crystal, symmetry, method, formation energy [eV/atom], measured
Ruddlesden-Popper Ba3Zr2S7, I4/mmm, r2SCAN+rVV10, -2.2, -
NiHfS2Br2, R-3m, HSE06+D3, -1.4, -
YHfO2N, R3m, r2SCAN+rVV10, -3.2, -
Lu2RhCl2, P-3m1, r2SCAN+rVV10, -1.7, -
half-Heusler TiPtGe, -, DFT (r2SCAN), -1.0, -
Cs6Na2Te, Fm-3m, r2SCAN+rVV10, -0.3, -
Tl3CuO2, C2/c, DFT (r2SCAN), -0.6, -
KP2N3F2, P321, DFT (r2SCAN), -1.5, -
AgBCl4, I-4, DFT-PBEsol, -0.8, -
Li4PaAgSi3, Pmm2, DFT (r2SCAN), -0.3, -
Y2Al, Pnma, DFT-PBEsol, -0.3, -
zinc indium telluride (ZnIn2Te4), I-4, DFT-PBEsol, -0.3, -
CaBeGa, P-6m2, DFT-PBEsol, -0.2, -
RhPb2, Fm-3m, DFT (r2SCAN), -0.1, -
Y2Ti3MoO12, P21/c, DFT (r2SCAN), -3.3, -
MgP, Fm-3m, DFT (r2SCAN), -0.3, -
LaIrSi2, Cmcm, r2SCAN+rVV10, -1.0, -
ScInS2, R-3m, r2SCAN+rVV10, -1.5, -
Ba3PbS, Pm-3m, DFT (r2SCAN), -1.3, -
Na4GaGe, P4/nmm, DFT (r2SCAN), -0.1, -
In3O3(BO3), P63/m, DFT (r2SCAN), -2.0, -
CaInTe2, I41/amd, r2SCAN+rVV10, -1.1, -
LaTcN3, Pm-3m, r2SCAN+rVV10, -0.8, -
anhydrous lithium hydroxide (LiOH), P4/nmm, r2SCAN+D4, -1.7, "formation enthalpy = -487.4 kJ/mol, or -1.684 eV/atom (powder, 298.15 K, solution calorimetry in water)"